Calculated properties

Q: What does MACE-MPA-0 (machine-learned potential) give for Ga2In3As4Sb (Imm2)?
A: The G_VRH is 22.48 GPa, the Hill Young's modulus EH is 58.84 GPa, the Voigt-Reuss-Hill Poisson ratio ν_VRH is 0.309, the estimated Vickers hardness (empirical correlation) is 3.395 GPa, the vL (polycrystal) is 3.930 km/s and the transverse acoustic velocity vT in polycrystalline form is 2.067 km/s.

Task: estimate the MACE-MPA-0 (machine-learned potential) result for Ga3In2As3Sb2 (Cm).
Answer: G_VRH 23.91 GPa, Hill Young's modulus EH 61.79 GPa, highest Γ-point phonon frequency of the simulation cell 227.6 cm^-1 and alloy formation enthalpy from the Cm parent compounds In5As3Sb2 and Ga5As3Sb2 1.447 meV atom⁻¹

Task: estimate the PET-MAD-S 1.6 (machine-learned potential) result for BaSiGe (I41md).
Answer: G_VRH 24.57 GPa, Hill Young's modulus EH 61.75 GPa, highest Γ-point phonon frequency of the simulation cell 338.4 cm^-1 and alloy formation enthalpy from the I41/amd parent compounds BaGe2 and BaSi2 5.423 meV atom⁻¹

Task: estimate the PET-OMat-S (machine-learned potential) result for Ni6CoMn (P4/mmm).
Answer: G_VRH 91.13 GPa, Hill Young's modulus EH 234.1 GPa, C11 253.1 GPa, C12 144.7 GPa, C13 145.2 GPa and C33 251.9 GPa

Q: What does PET-OMAD-S (machine-learned potential) give for In2AlGa2As4Sb (Cm)?
A: The G_VRH is 28.68 GPa, the Hill Young's modulus EH is 73.54 GPa, the highest Γ-point phonon frequency of the simulation cell is 338.0 cm^-1, the alloy formation enthalpy from the Cm parent compounds In2Ga3As4Sb and In2Al3As4Sb is -0.098 meV atom⁻¹, the Voigt-Reuss-Hill Poisson ratio ν_VRH is 0.282 and the estimated Vickers hardness (empirical correlation) is 4.331 GPa.

Task: estimate the r²SCAN result for PbSnGe2Se4 (P4/mmm).
Answer: G_VRH 36.53 GPa, Hill Young's modulus EH 89.85 GPa, highest Γ-point phonon frequency of the simulation cell 135.5 cm^-1, Voigt-Reuss-Hill Poisson ratio ν_VRH 0.230, vL (polycrystal) 4.040 km/s and transverse acoustic velocity vT in polycrystalline form 2.393 km/s

Task: estimate the GGA-PBE result for luzonite-type InGa3P4 (P-43m).
Answer: G_VRH 43.98 GPa, Hill Young's modulus EH 109.5 GPa, highest Γ-point phonon frequency of the simulation cell 347.1 cm^-1, alloy formation enthalpy from the F-43m parent compounds InP and GaP 21.36 meV atom⁻¹, Voigt-Reuss-Hill Poisson ratio ν_VRH 0.245 and estimated Vickers hardness (empirical correlation) 6.641 GPa

Task: estimate the MACE-MPA-0 (machine-learned potential) result for In3AlGa4Sb8 (P3m1).
Answer: G_VRH 22.57 GPa, Hill Young's modulus EH 58.17 GPa, C11 77.00 GPa, C12 35.37 GPa, C13 24.89 GPa and C33 89.23 GPa

Task: estimate the rigid-ion Morse (force field) result for MgZnO2 (P-4m2).
Answer: G_VRH 33.76 GPa, Hill Young's modulus EH 93.53 GPa and alloy formation enthalpy from the F-43m parent compounds ZnO and MgO -0.207 meV atom⁻¹

Task: estimate the r²SCAN result for GeCSi10 (Cm).
Answer: G_VRH 73.38 GPa, Hill Young's modulus EH 177.5 GPa, highest Γ-point phonon frequency of the simulation cell 684.4 cm^-1, Voigt-Reuss-Hill Poisson ratio ν_VRH 0.209, estimated Vickers hardness (empirical correlation) 11.08 GPa and vL (polycrystal) 8.565 km/s

Q: What does GGA-PBE give for Pt?
A: The G_VRH is 54.24 GPa, the Hill Young's modulus EH is 151.7 GPa, the C11 is 307.8 GPa, the C12 is 220.5 GPa, the C44 is 62.74 GPa and the Voigt-Reuss-Hill Poisson ratio ν_VRH is 0.399.
Experimentally, it has a shear modulus of 63 GPa, a Young's modulus of 171 GPa (fcc, 293 K, static), a C11 of 347 GPa (fcc), a C12 of 245.8 GPa (single crystal, 300 K, inelastic X-ray scattering), a C44 of 76.5 GPa (single crystal, 300 K) and a Poisson's ratio of 0.39 (fcc, 293 K).

Q: What does MACE-MPA-0 (machine-learned potential) give for SnGe2O6 (C2)?
A: The G_VRH is 16.64 GPa, the Hill Young's modulus EH is 41.13 GPa, the highest Γ-point phonon frequency of the simulation cell is 803.6 cm^-1, the Voigt-Reuss-Hill Poisson ratio ν_VRH is 0.235, the vL (polycrystal) is 3.374 km/s and the transverse acoustic velocity vT in polycrystalline form is 1.985 km/s.

Task: estimate the PBE+D3(BJ) result for Zn2PBr (P3m1) (remark: doubtful).
Answer: G_VRH 12.14 GPa, Hill Young's modulus EH 32.86 GPa, C11 86.04 GPa, C12 57.85 GPa, C13 10.50 GPa and C33 46.19 GPa

Task: estimate the GGA-PBE result for Ga3BP4 (R3m).
Answer: G_VRH 57.67 GPa, Hill Young's modulus EH 141.8 GPa, C11 161.3 GPa and C12 49.77 GPa

Task: estimate the PET-OMAD-S (machine-learned potential) result for Zn6Sr3AsP2Sb3 (P31m).
Answer: G_VRH 21.72 GPa, Hill Young's modulus EH 57.48 GPa, highest Γ-point phonon frequency of the simulation cell 251.9 cm^-1, alloy formation enthalpy from the P3m1 parent compounds SrZn2AsSb and SrZn2PSb -0.398 meV atom⁻¹, Voigt-Reuss-Hill Poisson ratio ν_VRH 0.323 and vL (polycrystal) 3.892 km/s

Task: estimate the GGA-PBE result for YbMg2SbBi (P3m1) (remark: 4f levels left out).
Answer: G_VRH 25.77 GPa, Hill Young's modulus EH 63.24 GPa, C11 75.71 GPa, C12 25.38 GPa and C13 20.36 GPa